LDA gives O3 S1 Sr4 (space group Pm3̄m, #221) (remark: doubtful: the cell and its end members may not have kept one structure) an enthalpy of mixing ΔH_mix from the Fm3̄m end members SrO and SrS of 244.3 meV per atom.

HSE06 gives Al1 As2 B1 (space group R3m, #160) ((0001)-plane biaxial strain: -0.8%) a computed bandgap of 0.98 eV.

LDA predicts that zincblende aluminum arsenide (space group F4̄3m, #216) (-1% uniaxial deformation along [001]) has a computed Eg^dir of 1.750 eV. As measured, unstrained AlAs (F-43m) has a smallest direct gap of 3.02 eV (298 K, at zone centre).

B3LYP gives rutile-type silicon dioxide (under 8 GPa pressure) a computed Eg^dir of 8.281 eV. Measurements on SiO2 (P42/mnm) at ambient pressure find an optical gap of 8.75 eV (single crystal, 290 K, optical absorption threshold).

PBEsol predicts that zinc-blende GaP (space group F-43m) (-1.5% biaxial strain in the (001) plane) has a VRH Poisson's ratio of 0.256, a speed of sound (longitudinal, polycrystalline) of 6.191 km s⁻¹, a S-wave velocity of the polycrystalline material of 3.546 km s⁻¹ and a Debye temperature derived from elastic moduli of 433.7 K. In the lab, unstrained GaP (F-43m) shows a Poisson's ratio of 0.244 (isotropic average of measured elastic constants), a longitudinal speed of sound of 6.32 km/s (298 K) and a transverse speed of sound of 3.75 km/s. In the lab, unstrained GaP (zincblende, F-43m) shows a Debye temperature of 456 K.

r²SCAN predicts that Ga2 Zn3 (space group R3̄m, #166) has a near-Fermi-level density of states (DOS, window half-width ≈ 0.2 eV) of 0.332 states/eV per atom, a ħω_p (directional average) of 10.29 eV, a ħω_p,ab of 9.756 eV, an unscreened plasma frequency along c of 11.29 eV, a product of resistivity and electron mean free path, averaged over directions of 6.949 10⁻¹⁶ Ω m² and an ab-plane ρ × λ of 7.516 10⁻¹⁶ Ω m².

PBE predicts that ScAlN2 (space group P4/mmm) (-1.5% uniaxial strain along [110]) has an orientationally averaged effective hole mass (harmonic average) of 0.284 m_e, a strain energy of 2.543 meV per atom and a uniaxial stress σ (positive in tension) of -5.319 GPa.

revPBE gives As2 O1 Si2 (space group Cmc2₁, #36) an average electron effective mass of 0.38 m_e.

PBEsol gives lithium iodide (LiI) (space group Fm3̄m, #225) a VRH Poisson's ratio of 0.228, a speed of sound (longitudinal, polycrystalline) of 3.152 km s⁻¹, a S-wave velocity of the polycrystalline material of 1.872 km s⁻¹ and a Debye temperature derived from elastic moduli of 209.1 K. As measured, it has a Poisson's ratio of 0.261 (rock salt, single crystal, 295 K, Hill average of single-crystal constants, ultrasonic pulse), a longitudinal speed of sound of 2.85 km/s (298 K), a transverse speed of sound of 1.608 km/s (isotropic speed) and a Debye temperature of 200 K (from the low-temperature heat capacity).

TPSS predicts that ε-hafnium dihydride (space group I4/mmm, #139) has a near-Fermi-level density of states (DOS, window half-width ≈ 0.4 eV) of 0.181 states/eV per atom.

PBEsol gives zincblende aluminium phosphide (space group F4̄3m, #216) an average electron effective mass of 0.32 m_e.

r²SCAN predicts that C2 Hf2 N1 Ti1 (space group P3m1, #156) has an ab-plane ρ × λ of 12.77 10⁻¹⁶ Ω m², a bulk resistivity × MFP, c direction of 22.22 10⁻¹⁶ Ω m², a VRH Poisson's ratio of 0.194, a speed of sound (longitudinal, polycrystalline) of 6.961 km s⁻¹, a S-wave velocity of the polycrystalline material of 4.289 km s⁻¹ and a Debye temperature derived from elastic moduli of 624.2 K.

PET-MAD-S 1.6 (machine-learned potential) gives Be2 Ca1 Sb2 (space group P3̄m1, #164) a volume per atom of 22.1 Å³ per atom.

PBEsol+D3(BJ) gives fluorite-type AuIn₂ ((001)-plane biaxial strain: -3%) a near-Fermi-level density of states (DOS, window half-width ≈ 0.2 eV) of 0.316 states/eV per atom, an average electron speed at the Fermi level of 11.79 10⁵ m/s and an average in-plane stress (σxx + σyy)/2 (tensile > 0) of -2.839 GPa.

PBEsol gives Al1 In1 N2 (space group R3̄m, #166) ((0001)-plane biaxial strain: -1%) a cell parameter a of 3.045 Å, a lattice parameter c of 15.34 Å, a theoretical density of 6.869 g/cc, an average nearest-neighbour interatomic distance of 2.127 Å, a minimum distance from Al to its nearest neighbors of 2.076 Å and a longest Al–neighbour distance in the first coordination sphere of 2.076 Å.

PBEsol gives H2 Li1 Ni1 (space group P4/mmm, #123) a theoretical density of 4.537 g/cc, an average nearest-neighbour interatomic distance of 1.816 Å, a mean Ni–neighbor distance (6 nearest neighbors) of 1.836 Å and a mean Li–neighbor distance (6 nearest neighbors) of 1.836 Å.